DFT results

rock-salt AgCl / MACE-MPA-0 (machine-learned potential) / volume: 22.3 Å³/atom; vs lab value: volume = 21.33 Å³/atom (diffraction)
CdHg$_{2}$STe$_{2}$ (space group P3m1, no. 156) / DFT-PBE / lattice constant a: 4.531 Å / lattice constant c: 11.12 Å / density: 6.723 g/cm³ / mean distance to the nearest neighbour: 2.733 Å / mean distance from Cd to its 4 nearest neighbours: 2.736 Å
rock-salt HfC (space group Fm-3m) / DFT-PBE / density of states within about 0.4 eV of the Fermi level: 0.149 states/eV per atom
wurtzite HgSe (space group P6$_{3}$mc, no. 186) / DFT-PBEsol / density: 7.980 g/cm³ / mean distance to the nearest neighbour: 2.661 Å / lattice constant a: 4.348 Å / lattice constant c: 7.106 Å / mean distance from Hg to its 4 nearest neighbours: 2.663 Å; vs lab value: HgSe (tiemannite, F-43m): density = 8.24 g/cm³ (calculated from X-ray cell)
Ge4S2TeSe (space group Pm), 2 + 2 superlattice / PET-MAD-S 1.6 (machine-learned potential) (remark: doubtful: it relaxed to a cell whose proportions differ from the given one's by over 8%) / volume: 23.8 Å³/atom
TiSeTe, two-dimensional structure, parallel bilayer, Se-on-Se stacking / DFT (LDA) (remark: doubtful) / work function: 5.01 eV
ordered Zr$_{0.5}$Ti$_{0.5}$Si (space group P2$_{1}$/m, no. 11), (2+2) SL / DFT-PBEsol / mean distance from Ti to its 7 nearest neighbours: 2.673 Å / mean distance from Zr to its 7 nearest neighbours: 2.714 Å
NbMoAs$_{2}$ (niobium molybdenum arsenide) (space group P2$_{1}$/m, no. 11) / DFT-PBE / energy of formation: -0.42 eV/atom
InGaNAs (space group Pmm2) / DFT-PBE / volume: 19.7 Å³/atom
BiRuO$_{3}$ (bismuth ruthenium oxide) (space group R3c, no. 161) / DFT-r2SCAN (remark: doubtful: the average over energy may be far from the value at the Fermi level itself, and can even change the other way) / density of states within about 0.4 eV of the Fermi level: 0.555 states/eV per atom
NbMoS$_{4}$ (niobium molybdenum sulfide) (space group P-6m2, no. 187) / GFN1-xTB (tight binding) / density of states within about 0.4 eV of the Fermi level: 0.468 states/eV per atom
Mn-Fe-Co-Ni compound MnFeCo$_{2}$Ni$_{2}$ (space group P4mm, no. 99), (1+1) SL / r2SCAN+rVV10 / density of states within about 0.4 eV of the Fermi level: 0.845 states/eV per atom / spin polarisation near the Fermi level: -49.87 % / largest spin moment on one atom: 3.223 μB
η-AuSn4 (space group Ccce) / DFT (LDA) / density of states within about 0.4 eV of the Fermi level: 0.466 states/eV per atom
ordered Sn$_{0.125}$Ge$_{0.125}$Si$_{0.75}$ (space group P3m1, no. 156), (3+3) SL / DFT-PBEsol / density: 3.412 g/cm³ / mean distance to the nearest neighbour: 2.391 Å / lattice constant a: 3.935 Å / lattice constant c: 39.18 Å / mean distance from Sn to its 4 nearest neighbours: 2.524 Å / mean distance from Ge to its 4 nearest neighbours: 2.411 Å
Cs$_{2}$CdPbBr$_{6}$ (cesium cadmium lead bromide) (space group P4/mmm, no. 123), (1+1) SL / DFT-PBEsol / energy of formation: -1.38 eV/atom
CsSnIBr$_{2}$ (space group P4/mmm, no. 123) / DFT-r2SCAN / volume: 42.8 Å³/atom